Simulation summary

Q: What does HSE06 hybrid DFT give for BaSr2CaSe2S2 in P2/m?
A: The calculated band gap is 3.05 eV.

Task: estimate the SevenNet-0 (machine-learned potential) result for PtSe in #160 (remark: without LO-TO splitting).
Answer: highest zone-center phonon 218 cm⁻¹

Q: What does HSE06 hybrid DFT give for ScTi2B4 in Immm?
A: The volume is 10.2 Å³ per atom.

Q: What does HSE06 hybrid DFT give for Ge₂Si₂C in #160?
A: The volume is 16.8 Å³ per atom.

When GeP (C2/m) is measured, the volume is 20.75 Å³/atom (90 K, diffraction).
Q: What does r2SCAN+D3(BJ) give for germanium monophosphide (GeP) in #164 (remark: doubtful: it relaxed to a cell whose proportions differ from the given one's by over 8%)?
A: The volume is 21.4 Å³ per atom.

Q: What does DFT (PBEsol) give for Na₂BeGeS₄ in #82?
A: The mean electronic relative permittivity is 4.977, the long-wavelength refractive index (mean over directions) is 2.231 and the birefringence (extraordinary less ordinary index) is -0.012.

Task: estimate the DFT-LDA result for YPdZnSi₂ in #119.
Answer: volume 16.1 Å³ per atom

Task: estimate the TASK result for Ga4PAs2Sb in I-4.
Answer: calculated smallest direct gap 1.392 eV

Q: What does DFT (PBEsol) give for BeInAlSe₄ in #82?
A: The electron effective mass is 0.17 electron masses.

Q: What does GAM give for Zn₂SeTe in #156?
A: The formation energy is -0.41 eV per atom.

Task: estimate the r2SCAN meta-GGA result for MgHg₄S₄Se in #160 (biaxial ε_∥ = +1.6%, (0001) plane).
Answer: volume 26.5 Å³ per atom

Task: estimate the MACE-MPA-0 (machine-learned potential) result for CuNiCo₄ in #216.
Answer: bulk modulus 201 GPa

Q: What does MN12-SX give for Mn3Ru in Pm-3m (remark: doubtful: a missing or small moment may come from starting with too little spin, or none)?
A: The density of states within about 0.2 eV of the Fermi level is 0.604 states/eV per atom.

Q: What does DFT (PBEsol) give for MoAlSb in I4mm?
A: The bulk modulus is 156 GPa.

Q: What does DFT-LDA give for RbTlIn2Cl4 in P2/m (+1.2% biaxial strain in the (010) plane)?
A: The volume is 30.8 Å³ per atom.

Q: What does r2SCAN meta-GGA give for tantalum diarsenide (TaAs₂) in #181?
A: The formation energy is -0.07 eV per atom.

Task: estimate the r2SCAN meta-GGA result for Mg2NiO3 in Immm (-0.5% uniaxial strain along [100]).
Answer: calculated band gap 3.01 eV

Q: What does DFT (PBEsol) give for Ba2CaWO6 in I4/m?
A: The bulk modulus is 123 GPa.

Task: estimate the DFT (PBEsol) result for Na₂PbSnCl₆ in #146 (uniaxial strain ε = -3% along [0001]).
Answer: calculated band gap 3.17 eV

Q: What does DFT (PBEsol) give for LiScC in #216 (+2% axial strain along [111] at fixed cross-section) (remark: without LO-TO splitting)?
A: The highest zone-center phonon is 509 cm⁻¹.

Q: What does RPA@r2SCAN give for Ti₂Rh₂SbAs in #115?
A: The formation energy is -0.88 eV per atom.

Q: What does mBEEF give for TaW₃N₄ in #38?
A: The density of states within about 0.2 eV of the Fermi level is 0.442 states/eV per atom.

Task: estimate the HSE06 hybrid DFT result for Be2Si2Bi3Sb in C2.
Answer: calculated smallest direct gap 1.084 eV

Task: estimate the r2SCAN meta-GGA result for LiFe₂Si in #225 (remark: doubtful).
Answer: formation energy 0.01 eV per atom